Calculated properties

With r2SCAN, we obtain for CsNdNb2O7 [P4/mmm] a heat of formation of -3.1 eV/atom.
Calculations on manganic fluoride [C2/c] (start: HSE06) with spin-polarised G0W0 from HSE06 yield a separation between the conduction band edge and the lowest unoccupied d level in G₀W₀ starting from HSE06 of 0.00 eV.
Calculations on vaesite (nickel disulphide) with r2SCAN yield an atomic volume of 15 Å³/atom. Measurements on NiS2 (Pa-3) find a volume of 15.24 Å³/atom (135 K, diffraction).
With r2SCAN+U, we obtain for Fe5Si3O12 [R-3c] a calculated density of 4.55 g cm⁻³ and an E_compound − E_competing phases of 42 meV/atom.
Calculations on Li2Ba2Pt12Ga3 [C2/m] (spin-unpolarized) with r2SCAN yield an atomic volume of 18 Å³/atom.
Calculations on iodine(III) oxide [C2] with r2SCAN+rVV10 yield a net spin moment of 0.0 μ_B/atom.
Calculations on CaIrO3-type sodium magnesium trifluoride with HSE06 yield a theoretical E_g^dir of 9.26 eV.
Calculations on Ca3Ti2N6 [C2/m] with r2SCAN yield a largest atomic magnetic moment of 0.34 μB, a μ_0M of 0.00 T and a lowest energy among non-FM spin configurations, referenced to FM of -42 meV per magnetic atom.
With r2SCAN, we obtain for Ti2VC2 [Cm] a net spin moment of 0.0 μ_B/atom.
Calculations on trilithium bismuthide [Pm-3n] with PBE yield a calculated density of 4.93 g cm⁻³, an E_compound − E_competing phases of 20 meV/atom and a cohesive energy of the solid of 2.36 eV/atom. Experiment gives Li3Bi (Fm-3m) a density of 5.03 g/cm³ (X-ray density).
Calculations on Mn2TiGa [Fm-3m] with r2SCAN yield a calculated density of 6.63 g cm⁻³, a cohesive energy of the solid of 3.77 eV/atom and a D(E_F) of 0.69 per eV per atom.
With r2SCANh, we obtain for SnO2 [P-31m] a net spin moment of 0.0 μ_B/atom.
Calculations on Zr2CuHg [Fm-3m] with r2SCAN yield a modulus of rigidity (G) of 30 GPa and a tensile modulus of 83 GPa.
Calculations on YCo4B4 [P42/nmc] with r2SCAN yield a calculated density of 7.07 g cm⁻³, an E_compound − E_competing phases of 17 meV/atom and a D(E_F) of 0.36 per eV per atom.
With r2SCAN, we obtain for AgIrF7 [C2/m] (remark: the magnetic order is undecided) a net spin moment of 0.2 μ_B/atom.
Calculations on BC6 [R-3m] with r2SCAN yield a heat of formation of 0.3 eV/atom.
With r2SCAN, we obtain for BaCu2GeP3 [P42/mmc] a calculated density of 5.10 g cm⁻³, an E_compound − E_competing phases of 59 meV/atom, a cohesive energy of the solid of 3.88 eV/atom and a D(E_F) of 0.26 per eV per atom.
With r2SCAN with spin-orbit coupling, we obtain for bismuth tellurium iodide [P3m1] a Rashba parameter at the conduction band minimum (r2SCAN) of 3.49 eV Å, a proportion of conduction band edge spin polarization along one axis, r2SCAN meta-GGA of 50 %, an overall uniaxial spin fraction at the conduction band minimum in r²SCAN of 50 % and a valley splitting at the valence band maximum (r2SCAN) of 0.000 meV.
Calculations on Pb2InSbO6 [R3] with DD-r2SCANH with spin-orbit coupling yield a theoretical E_g of 3.6 eV.
With HSE06, we obtain for Co2VO5 [C2/c] a theoretical E_g of 2.6 eV.
With r2SCAN, we obtain for La2Al3I12Br3 [R32] an atomic volume of 68 Å³/atom.
Calculations on NaY2CuSe4 [R3m] with r2SCAN yield a net spin moment of 0.0 μ_B/atom.
Calculations on PbFeO(BO3) [Pnma] with r2SCAN yield a calculated density of 6.08 g cm⁻³, an E_compound − E_competing phases of 141 meV/atom and a cohesive energy of the solid of 5.36 eV/atom.
With PBE, we obtain for Mn2CoSn [Pmm2] a largest atomic magnetic moment of 3.06 μB, a μ_0M of 0.00 T, a magnitude of the spin polarization at the Fermi level of 0.0 % and a lowest energy among non-FM spin configurations, referenced to FM of -12 meV per magnetic atom. In experiments on Mn2CoSn (F-43m), the saturation moment per atom is 0.745 μB (polycrystal, 5 K, SQUID).